Experimentally, BiTeI (P3m1) has a formation enthalpy of -82.58 kJ/mol (298 K, EMF data of Aliev and Babanly 2008).
Q: What does vdW-DF-cx give for trigonal BiTeI (P3m1)?
A: The formation energy is -0.34 eV per atom.

Q: What does DFT (r2SCAN) give for monoclinic Rb2Ag4S3 (C2/m)?
A: The formation energy is -0.60 eV per atom.

Q: What does r2SCAN+rVV10 give for tetragonal K2Ca2OTe2 (I4/mmm)?
A: The formation energy is -1.98 eV per atom.

In the lab, NiGa (Pm-3m) shows a formation enthalpy of -91 kJ/mol (B2).
Task: estimate the DFT (r2SCAN) result for β-NiGa.
Answer: formation energy -0.36 eV per atom